At the PET-OMAD-S (machine-learned potential) level, Ba₃SrN₂Br₂ (Pm) shows a shear modulus (VRH average) of 20.38 GPa, a Hill-averaged Young's modulus of 52.24 GPa, a highest Γ-point phonon frequency of the simulation cell of 353.5 cm-1, a mixing energy relative to Sr₂NBr and Ba₂NBr in the R3̄m structure of 10.56 meV/atom, a VRH Poisson's ratio of 0.281 and a speed of sound (longitudinal, polycrystalline) of 3.580 km/s.

According to DFT-PBEsol, BaSrAl₈ (Cmmm) has a shear modulus (VRH average) of 28.02 GPa, a Hill-averaged Young's modulus of 72.07 GPa, a highest Γ-point phonon frequency of the simulation cell of 362.4 cm-1, a mixing energy relative to SrAl₄ and BaAl₄ in the I4/mmm structure of 1.362 meV/atom, a VRH Poisson's ratio of 0.286 and a speed of sound (longitudinal, polycrystalline) of 5.346 km/s.

At the DFT-PBEsol level, AuI (F4̄3m) shows a shear modulus (VRH average) of 6.73 GPa, a Hill-averaged Young's modulus of 19.25 GPa, an elastic constant C11 of 51.82 GPa, an elastic constant C12 of 44.09 GPa, an elastic constant C44 of 9.74 GPa and a VRH Poisson's ratio of 0.431.

According to DFT-PBEsol, zinc-blende GaN (F4̄3m) has a shear modulus (VRH average) of 106.4 GPa, a Hill-averaged Young's modulus of 268.6 GPa, an elastic constant C11 of 270.4 GPa, an elastic constant C12 of 147.2 GPa, an elastic constant C44 of 153.3 GPa and a highest Γ-point phonon frequency of the simulation cell of 668.0 cm-1. In experiments on it, the C11 is 285 GPa (4.7 K, picosecond acoustics). In experiments on GaN (F-43m), the Young's modulus is 293 GPa (film, Berkovich nanoindentation), the C12 is 149 GPa (film, 515 nm, 295 K, surface Brillouin scattering) and the C44 is 157.7 GPa (film, 515 nm, 295 K, surface Brillouin scattering). In experiments on GaN (wurtzite, P63mc), the shear modulus is 121 GPa (single crystal, indentation).

According to PET-OMAD-S (machine-learned potential), SiGe (P-6m2) has a shear modulus (VRH average) of 46.17 GPa, a Hill-averaged Young's modulus of 115.0 GPa, an elastic constant C11 of 141.0 GPa, an elastic constant C12 of 49.40 GPa, an elastic constant C13 of 34.21 GPa and an elastic constant C33 of 161.6 GPa.

At the DFT-PBEsol level, zinc-blende ZnS (F4̄3m) shows a shear modulus (VRH average) of 34.53 GPa, a Hill-averaged Young's modulus of 90.43 GPa, an elastic constant C11 of 106.8 GPa, an elastic constant C12 of 65.37 GPa, an elastic constant C44 of 48.65 GPa and a VRH Poisson's ratio of 0.310. In the lab, it shows a shear modulus of 33 GPa (cubic, polycrystal, 293 K, isotropic average from single-crystal data), a Young's modulus of 74.5 GPa (Cleartran), a C11 of 98.1 GPa (zinc blende), a C12 of 62.7 GPa (zinc blende), a C44 of 45 GPa (cubic, single crystal, 298 K, adiabatic) and a Poisson's ratio of 0.32 (295 K, Voigt-Reuss-Hill average of measured elastic constants).

At the DFT-PBEsol level, NaCl-type SrTe shows a shear modulus (VRH average) of 21.93 GPa, a Hill-averaged Young's modulus of 54.63 GPa, an elastic constant C11 of 86.64 GPa, an elastic constant C12 of 10.35 GPa and an elastic constant C44 of 14.87 GPa.

At the PET-OMAD-S (machine-learned potential) level, beta-brass (CuZn) (Pm-3m) shows a shear modulus (VRH average) of 31.10 GPa, a Hill-averaged Young's modulus of 86.01 GPa, an elastic constant C11 of 125.8 GPa, an elastic constant C12 of 120.9 GPa, an elastic constant C44 of 92.29 GPa and a VRH Poisson's ratio of 0.383. As measured, it has a shear modulus of 36.9 GPa (298 K, Hill average of single-crystal elastic constants, ultrasonic), a C11 of 129 GPa (298 K, adiabatic), a C12 of 109.7 GPa (298 K, adiabatic), a C44 of 82 GPa (B2, single crystal, 298 K) and a Poisson's ratio of 0.356 (298 K, adiabatic, Hill average of single-crystal elastic constants, ultrasonic). As measured, CuZn (bcc) has a Young's modulus of 98.067 GPa (polycrystal).

At the PET-OMAD-S (machine-learned potential) level, nickeline (NiAs) (2 GPa) shows a shear modulus (VRH average) of 44.20 GPa, a Hill-averaged Young's modulus of 120.8 GPa, an elastic constant C11 of 198.8 GPa, an elastic constant C12 of 135.6 GPa, an elastic constant C13 of 116.7 GPa and an elastic constant C33 of 222.1 GPa.

According to PET-OMAD-S (machine-learned potential), Ni₃Pb₂O₂ (R3̄m) has a shear modulus (VRH average) of 35.46 GPa, a Hill-averaged Young's modulus of 90.53 GPa, an elastic constant C11 of 129.8 GPa, an elastic constant C12 of 62.69 GPa, an elastic constant C13 of 39.34 GPa and an elastic constant C33 of 86.52 GPa.

At the PET-OMAD-S (machine-learned potential) level, TaNbC₂ (P4̄m2) shows a shear modulus (VRH average) of 63.81 GPa, a Hill-averaged Young's modulus of 174.6 GPa, an elastic constant C11 of 317.8 GPa, an elastic constant C12 of 156.8 GPa, an elastic constant C13 of 187.7 GPa and an elastic constant C33 of 280.1 GPa.

At the PET-OMAD-S (machine-learned potential) level, Ga₃BAs₄ (P4̄3m) shows a shear modulus (VRH average) of 42.34 GPa, a Hill-averaged Young's modulus of 106.8 GPa, a highest Γ-point phonon frequency of the simulation cell of 511.6 cm-1, a mixing energy relative to GaAs and BAs in the F4̄3m structure of 103.1 meV/atom, a VRH Poisson's ratio of 0.262 and a theoretical Vickers hardness (H_v, empirical model) of 6.393 GPa.

At the PET-OMAD-S (machine-learned potential) level, BeZn₃S₄ (P4̄3m) shows a shear modulus (VRH average) of 39.95 GPa, a Hill-averaged Young's modulus of 102.7 GPa, a highest Γ-point phonon frequency of the simulation cell of 508.7 cm-1, a mixing energy relative to ZnS and BeS in the F4̄3m structure of 16.01 meV/atom, a VRH Poisson's ratio of 0.286 and a speed of sound (longitudinal, polycrystalline) of 5.863 km/s.

According to DFT-PBEsol, beta-cristobalite SiO2 (I-42d) has a shear modulus (VRH average) of 29.24 GPa, a Hill-averaged Young's modulus of 61.76 GPa, an elastic constant C11 of 84.22 GPa, an elastic constant C12 of -40.49 GPa and an elastic constant C13 of 14.09 GPa. Experimentally, SiO2 (P3121) has a shear modulus of 44.3 GPa (295 K, Voigt-Reuss-Hill average of measured elastic constants). Experimentally, SiO2 (amorphous, vitreous) has a Young's modulus of 73 GPa (298 K).

At the PET-MAD-S 1.6 (machine-learned potential) level, AlB₂N₂P (I4̄m2) shows a shear modulus (VRH average) of 161.2 GPa, a Hill-averaged Young's modulus of 384.1 GPa, an elastic constant C11 of 431.1 GPa, an elastic constant C12 of 28.26 GPa, an elastic constant C13 of 135.2 GPa and an elastic constant C33 of 420.0 GPa.

At the EAM (force field) level, TaTiMo₂ (Fm3̄m) shows a shear modulus (VRH average) of 86.33 GPa, a Hill-averaged Young's modulus of 227.0 GPa, an elastic constant C11 of 295.9 GPa, an elastic constant C12 of 158.6 GPa, an elastic constant C44 of 100.6 GPa and a VRH Poisson's ratio of 0.315.

At the PET-OMAD-S (machine-learned potential) level, YCo2Si2 (I4/mmm) shows a shear modulus (VRH average) of 99.33 GPa, a Hill-averaged Young's modulus of 243.7 GPa, an elastic constant C11 of 260.2 GPa, an elastic constant C12 of 100.4 GPa, an elastic constant C13 of 94.21 GPa and an elastic constant C33 of 240.4 GPa.

At the DFT-PBEsol level, zinc-blende ZnSe (F-43m) (-1% biaxial strain in the (001) plane) shows a shear modulus (VRH average) of 28.66 GPa, a Hill-averaged Young's modulus of 75.45 GPa, a strain-induced change in total energy of 1.394 meV/atom, a direction-averaged in-plane stress σ_ip (positive for tension) of -0.864 GPa and a VRH Poisson's ratio of 0.316. In experiments on unstrained ZnSe (F-43m), the shear modulus is 29 GPa (polycrystal, 298 K) and the Young's modulus is 70.3 GPa. In experiments on unstrained ZnSe (zinc blende, F-43m), the Poisson's ratio is 0.28.

According to PET-OMAD-S (machine-learned potential), Cd₂HgSe₃ (I4̄m2) has a shear modulus (VRH average) of 14.46 GPa, a Hill-averaged Young's modulus of 39.62 GPa, an elastic constant C11 of 75.25 GPa, an elastic constant C12 of 32.25 GPa, an elastic constant C13 of 45.59 GPa and an elastic constant C33 of 60.84 GPa.

At the PET-OMAD-S (machine-learned potential) level, CsI (Fm-3m) shows a shear modulus (VRH average) of 3.77 GPa, a Hill-averaged Young's modulus of 9.94 GPa, an elastic constant C11 of 22.33 GPa, an elastic constant C12 of 2.64 GPa, an elastic constant C44 of 1.72 GPa and a VRH Poisson's ratio of 0.320. In the lab, CsI (CsCl type, Pm-3m) shows a shear modulus of 7.3 GPa and a Poisson's ratio of 0.26. In the lab, CsI (Pm-3m) shows a Young's modulus of 18 GPa.

At the DFT-PBEsol level, antiperovskite Ca3PbO (Pm-3m) shows a shear modulus (VRH average) of 47.37 GPa, a Hill-averaged Young's modulus of 111.4 GPa, an elastic constant C11 of 111.1 GPa, an elastic constant C12 of 30.43 GPa, an elastic constant C44 of 52.75 GPa and a VRH Poisson's ratio of 0.176.

According to PET-OMAD-S (machine-learned potential), MgAgSb (F4̄3m) (6 GPa) has a shear modulus (VRH average) of 20.79 GPa, a Hill-averaged Young's modulus of 57.92 GPa, an elastic constant C11 of 103.0 GPa, an elastic constant C12 of 83.69 GPa, an elastic constant C44 of 34.48 GPa and a VRH Poisson's ratio of 0.393. Experimentally, MgAgSb (I-4c2) has a Young's modulus of 55 GPa (polycrystal, nanostructure, indentation).

According to PET-OMAD-S (machine-learned potential), Pd₂Cd₃ (P3̄m1) has a shear modulus (VRH average) of 24.87 GPa, a Hill-averaged Young's modulus of 68.92 GPa, an elastic constant C11 of 135.6 GPa, an elastic constant C12 of 96.93 GPa, an elastic constant C13 of 60.02 GPa and an elastic constant C33 of 198.9 GPa.

According to PET-OMAD-S (machine-learned potential), TaReMoP₃ (P6̄) has a shear modulus (VRH average) of 106.3 GPa, a Hill-averaged Young's modulus of 275.2 GPa, an elastic constant C11 of 296.7 GPa, an elastic constant C12 of 126.9 GPa, an elastic constant C13 of 212.0 GPa and an elastic constant C33 of 405.1 GPa.

According to DFT (LDA), TiSiSe (P4/nmm) has a shear modulus (VRH average) of 98.23 GPa, a Hill-averaged Young's modulus of 237.1 GPa, an elastic constant C11 of 264.1 GPa, an elastic constant C12 of 90.75 GPa, an elastic constant C13 of 77.63 GPa and an elastic constant C33 of 203.9 GPa.

According to DFT-PBEsol, Si (4 GPa) has a shear modulus (VRH average) of 62.46 GPa, a Hill-averaged Young's modulus of 157.6 GPa, an elastic constant C11 of 173.0 GPa, an elastic constant C12 of 79.05 GPa and an elastic constant C44 of 75.58 GPa. Experiment gives Si (Fd-3m) at ambient pressure a shear modulus of 65.97 GPa (298 K), a Young's modulus of 170 GPa (single crystal, bulk value) and a C44 of 79.6 GPa (single crystal, 298 K, adiabatic). Experiment gives Si (cubic, Fd-3m) at ambient pressure a C11 of 166 GPa (single crystal, 298 K) and a C12 of 63.9 GPa (single crystal, 298 K).

At the DFT-PBEsol level, MgZnSSe (P3m1) (biaxial ε_∥ = -1%, (0001) plane) shows a shear modulus (VRH average) of 21.13 GPa, a Hill-averaged Young's modulus of 57.03 GPa, an elastic constant C11 of 92.54 GPa, an elastic constant C12 of 49.27 GPa and an elastic constant C13 of 42.07 GPa.

According to PET-OMAD-S (machine-learned potential), Na (Im3̄m) has a shear modulus (VRH average) of 2.15 GPa, a Hill-averaged Young's modulus of 5.93 GPa, an elastic constant C11 of 8.31 GPa, an elastic constant C12 of 7.85 GPa, an elastic constant C44 of 6.13 GPa and a highest Γ-point phonon frequency of the simulation cell of 127.1 cm-1. Experiment gives Na (Im-3m) a shear modulus of 2.53 GPa, a Young's modulus of 6.8 GPa (bcc), a C11 of 7.4 GPa (single crystal, 293 K), a C12 of 6.3 GPa (single crystal, 298 K) and a C44 of 4.19 GPa (cubic, single crystal, 299 K).

At the PET-OMAD-S (machine-learned potential) level, MgZnSe₂ (P4̄m2) shows a shear modulus (VRH average) of 19.15 GPa, a Hill-averaged Young's modulus of 51.29 GPa, a highest Γ-point phonon frequency of the simulation cell of 298.1 cm-1, a mixing energy relative to ZnSe and MgSe in the F4̄3m structure of 15.00 meV/atom, a VRH Poisson's ratio of 0.339 and a speed of sound (longitudinal, polycrystalline) of 4.304 km/s.

At the DFT (LDA) level, NaI (Fm-3m) shows a shear modulus (VRH average) of 10.73 GPa, a Hill-averaged Young's modulus of 27.48 GPa, an elastic constant C11 of 44.73 GPa, an elastic constant C12 of 8.87 GPa, an elastic constant C44 of 7.51 GPa and a VRH Poisson's ratio of 0.280. In experiments on NaI (Fm-3m), the shear modulus is 8.6 GPa (rock salt, single crystal, 295 K, Hill average of single-crystal constants, ultrasonic pulse), the Young's modulus is 22 GPa, the C11 is 30.07 GPa (300 K), the C12 is 8.8 GPa (295 K), the C44 is 7.4 GPa (295 K) and the Poisson's ratio is 0.25 (298.15 K).

According to DFT-PBEsol, HfSnSe₄ (I4̄) has a shear modulus (VRH average) of 7.54 GPa, a Hill-averaged Young's modulus of 19.16 GPa, an elastic constant C11 of 19.49 GPa, an elastic constant C12 of 5.97 GPa and an elastic constant C13 of 14.84 GPa.

At the PET-OMAD-S (machine-learned potential) level, Ca₃PbS₄ (Pm3̄m) shows a shear modulus (VRH average) of 34.68 GPa, a Hill-averaged Young's modulus of 86.92 GPa, a highest Γ-point phonon frequency of the simulation cell of 216.2 cm-1, a mixing energy relative to CaS and PbS in the Fm3̄m structure of 15.77 meV/atom, a VRH Poisson's ratio of 0.253 and a speed of sound (longitudinal, polycrystalline) of 5.091 km/s.